Simulation summary

LDA run on Li2CuO2 (lithium cuprate) in #15, uniaxial [100] strain of -1% (remark: doubtful) finished: mean transverse strain = 0.242 %
SCAN run on As5 In6 N1 in #156 (remark: doubtful: it includes the strain energy of another functional's geometry) finished: formation energy = -0.16 eV/atom
PET-OMat-S (machine-learned potential) run on Co3 Pd2 Pt2 in #139 finished: bulk modulus = 192 GPa
r²SCAN run on Bi2 Ge1 S4, 2D sheet (remark: doubtful) finished: ionization potential = 6.28 eV
revTPSS run on Ge1 Pd3 in #221 (remark: doubtful) finished: density of states within about 0.2 eV of the Fermi level = 0.278 states/eV per atom
PBE run on Cu1 Mn1 Sb1 in #119, uniaxial [110] strain of +1% finished: volume = 18.9 Å³/atom
PBEsol run on Fe2SeTe in P-6m2 finished: lattice constant a = 3.880 Å, density = 8.213 g/cm³, mean distance to the nearest neighbour = 2.454 Å
PBEsol run on CsCl-type cesium bromide in #221 finished: volume = 38.0 Å³/atom
optB88-vdW run on O6 Pb1 Sr1 Zr2 in #107, in the SrPbTi2O6 lattice (remark: doubtful) finished: hole mass (harmonic mean over directions) = 0.798 m_e
LDA run on B2 rhodium aluminide, P = 5 GPa finished: volume = 12.6 Å³/atom
GW (G0W0 from PBE) run on rutile HfO2 in P42/mnm, +3% biaxial strain in the (001) plane, other dimensions held finished: calculated smallest direct gap = 5.240 eV [observed: unstrained HfO2 (monoclinic, P21/c): smallest direct gap = 5.61 eV (powder, 300 K, diffuse reflectance)]
PET-OMAD-S (machine-learned potential) run on Be3Zn3S4Se2 in Cm, +1% uniaxial strain along [001] finished: energy relative to the unstrained cell = 0.631 meV/atom, uniaxial stress, positive in tension = 1.150 GPa
PBE run on As2 Li1 O7 Sc1 in #5 finished: electron effective mass = 0.59 m_e
LDA run on Ba1 Bi2 Mg2 in #164, uniaxial [0001] strain of -1.2% finished: mean transverse strain = 0.307 %
PBE run on Ge3 N8 Si2 Sn1 in #6 finished: volume = 12.6 Å³/atom
PBE run on C4 Co13 Dy4 in #65 (remark: 4f levels left out) finished: calculated gap between filled and empty bands at the mesh's k-points, which can be wider than the band gap (0 if under 0.1 eV) = 0.00 eV
rev-vdW-DF2 run on clinoenstatite-type magnesium metagermanate, P = 3 GPa finished: electron effective mass = 0.35 m_e
LDA run on SnGeF8 in C2/m, +2% uniaxial strain along [010], other dimensions held finished: calculated smallest direct gap = 3.503 eV
SevenNet-0 (machine-learned potential) run on Ge1 Si3 W2 in #12 finished: bulk modulus = 191 GPa
PBE run on As2 Co1 Mn1 V2 in #160, -4.5% equibiaxial strain in (11-20), other strain components zero finished: energy relative to the unstrained cell = 84.93 meV/atom, mean in-plane stress, positive in tension = -24.07 GPa
PBE+D3(BJ) run on Al1 Bi2 In1 in #156 finished: shear modulus (Hill average) = 17.49 GPa, Young's modulus (Hill average) = 45.62 GPa, elastic constant C11 = 63.32 GPa, elastic constant C12 = 29.85 GPa, elastic constant C13 = 21.23 GPa, elastic constant C33 = 78.10 GPa
GLLB-SC run on Pt2 S6 Sn1 in #162, -1% isotropic strain within the (0001) plane (remark: doubtful) finished: electron effective mass = 0.76 m_e
SCAN run on HfSSe, sheet finished: ionization potential = 5.98 eV
PBE run on ZrTi5N6 in C2/m finished: density of states within about 0.4 eV of the Fermi level = 0.426 states/eV per atom, shear modulus (Hill average) = 174.2 GPa, Young's modulus (Hill average) = 429.5 GPa